When hexagonal Pd2Ge (P-62m) is calculated with r²SCAN, the ΔEf is -0.5 eV/atom. We ran LDA on PbO (P4/nmm) and found that its ΔEf is -1.3 eV/atom. As measured, it has a formation enthalpy of -219.1 kJ/mol (red tetragonal). We ran vdW-DF3-opt2 on buetschliite (K2Ca(CO3)2) and found that its ΔEf is -2.2 eV/atom. We ran HSE06 on ZnAl2O4 spinel (Fd-3m) and found that its ΔEf is -2.8 eV/atom. Experiment gives it a formation enthalpy of -2071.1 kJ/mol, or -3.0665 eV/atom (cubic, 298 K). We ran rVV10 on ThSi2 (P6/mmm) and found that its ΔEf is -0.5 eV/atom. In the lab, it shows a formation enthalpy of -174.1 kJ/mol (hexagonal, 298 K). When Ba(IO3)2·H2O (C2/c) is calculated with r2SCAN+D4, the ΔEf is -1.2 eV/atom. Measurements on it find a formation enthalpy of -1337 kJ/mol for Ba(IO3)2(H2O), or -1.155 eV/atom (monoclinic, 298 K). When YAlO3 (Pnma) is calculated with r²SCAN, the ΔEf is -3.6 eV/atom. In the lab, it shows a formation enthalpy of -1813.4 kJ/mol (perovskite, 298 K). When CdSb-type ZnSb is calculated with r2SCAN-L, the ΔEf is -0.1 eV/atom. In the lab, it shows a formation enthalpy of -15.8 kJ/mol, or -0.08188 eV/atom (298 K, drop solution calorimetry in liquid tin).